DFT results

compound; space group; system; measured; method; remark; result
NaLi2Ga3S3Se3; P31m; -; -; DFT (PBE); -; formation energy per atom -0.79 eV atom⁻¹
B1 BaS(110) surface; -; 20.2 Å thick film; -; revPBE+D3; -; E_surf 0.86 J m⁻²
LaScH4; R-3m; neutral H vacancy (4-fold site), 24-atom cell; -; DFT (PBE); -; greatest distance moved by any host atom 0.055 Å
SrCoNiAs2; I-4m2; (100) surface, 6.0 Å film; -; DFT (PBE); doubtful; largest local spin magnetic moment μ_spin 0.000 Bohr magnetons
trigonal TiO₂; P3₁21; -; TiO2 (P42/mnm): volume 10.41 Å³/atom (diffraction); DFT (PBEsol); -; V/N 19.4 Å3/atom
monoclinic CaTi₂S₄; P2/m; Pb substitutional on Ti (site 2 of 2), doped with 12.5% lead; -; DFT (PBEsol); -; "a-axis length 6.027 Å; lattice constant b 3.604 Å; c 6.743 Å; average bond length at the dopant site (6 nearest neighbors) 2.761 Å; relative change in mean atomic volume 3.677 %"
alpha-BeI2; Ibam; B substituting for Be, 25% B; -; PBE+D3(BJ); -; "a-axis length 5.820 Å; lattice constant b 11.16 Å; c 5.978 Å; average bond length at the dopant site (4 nearest neighbors) 2.390 Å; relative change in mean atomic volume -2.093 %"
orthorhombic GaAlNP; P222₁; -; -; r2SCAN meta-GGA; doubtful; density of electronic states g(E) within roughly 0.4 eV on either side of the Fermi level 0.034 states/eV per atom
AlB2-type MgB₂; -; -; volume 9.68 Å³/atom (diffraction); DFT-LDA; -; V/N 9.2 Å3/atom
trigonal Nb₃C₂I; P3̄m1; W substitutional on Nb (3-fold site), doped with 16.7% tungsten; -; DFT (PBEsol); -; "a-axis length 3.204 Å; c 9.512 Å; average bond length at the dopant site (3 nearest neighbors) 2.119 Å; relative change in mean atomic volume -1.916 %"
rhombohedral Ga₂NAs(112̄0) surface; R3m; 7.2 Å thick film; -; DFT (PBEsol); -; electron affinity χ 4.41 eV
monoclinic Bi₂Sb₂Se₃STe₂; Pm; -; -; PBE+D3(BJ); -; V/N 28.5 Å3/atom